Computed values

formula  space group  case  method  remark  result  lab value
RbK2P  P4/mmm  P4/mmm order with 33% unlike pairs  r²SCAN  -  average DOS within approximately ±0.4 eV of the Fermi level 0.689 states/eV per atom; energy relative to the Fm-3m ordering 321.4 meV per atom  -
Ta4Cu  I4/m, no. 87  -  GGA-PBEsol  -  average DOS within approximately ±0.2 eV of the Fermi level 1.014 states/eV per atom; Voigt–Reuss–Hill shear modulus 46.25 GPa; Hill-averaged Young's modulus 128.7 GPa; elastic stiffness constant C11 258.5 GPa; elastic stiffness constant C12 162.4 GPa; elastic stiffness constant C13 171.1 GPa  -
Ba2IrAu  R3m  -1.2% biaxial strain in the (0001) plane  GGA-PBEsol  doubtful: the average over energy may be far from the value at the Fermi level itself, and can even change the other way  average DOS within approximately ±0.2 eV of the Fermi level 0.673 states/eV per atom  -
GeTiSe3  R-3, no. 148  at 4.5 gigapascals  r2SCAN+D3(BJ)  -  average DOS within approximately ±0.2 eV of the Fermi level 0.453 states/eV per atom; spin polarization P close to the Fermi level 62.53 %; largest single-site spin moment (m_max) 0.301 μB  -
CdSnP2 chalcopyrite  -  (100) biaxial strain, ε = +1%  GLLB-SC  -  calculated E_gap 1.05 eV  unstrained CdSnP2 (I-42d): band gap 1.17 eV
AuInGeS4  I-4, no. 82  -  B1WC  -  calculated minimum vertical band gap 2.054 eV  -
MnCO3  P2/c  spins up-up-down  HSE06  -  magnetic moment 0.33 μB/atom  -
C18H10S4  P-1, no. 2  at 2 gigapascals  SCC-DFTB+LJ (tight binding)  doubtful  harmonic mean of the directional hole effective masses 2.733 mₑ  -
TiNi5Cu2  I4/mmm, no. 139  (001) biaxial strain, ε = +1.6%  GGA-PBEsol  doubtful: the average over energy may be far from the value at the Fermi level itself, and can even change the other way  average DOS within approximately ±0.2 eV of the Fermi level 0.679 states/eV per atom  -
SnZrSe2Te2  Cm, no. 8  -  r2SCAN+D3(BJ)  -  lattice parameter a 14.86 Å; unit-cell parameter b 3.854 Å; c 7.010 Å; mass per unit volume 5.832 g/cm³; mean nearest-neighbour distance 2.745 Å; conventional unit cell angle β 117.9 deg  -
NaF5  I41/amd, no. 141  at 5 gigapascals  r²SCAN  -  lattice parameter a 5.411 Å; c 9.435 Å; mass per unit volume 2.836 g/cm³; mean nearest-neighbour distance 1.766 Å; minimum first-shell distance around Na 2.244 Å; d_max from Na to its first coordination shell 2.244 Å  -
Co4Ge  C2/c, no. 15  non-spin-polarized  GGA-PBEsol  -  average volume per atom 10.7 Å^3/atom  -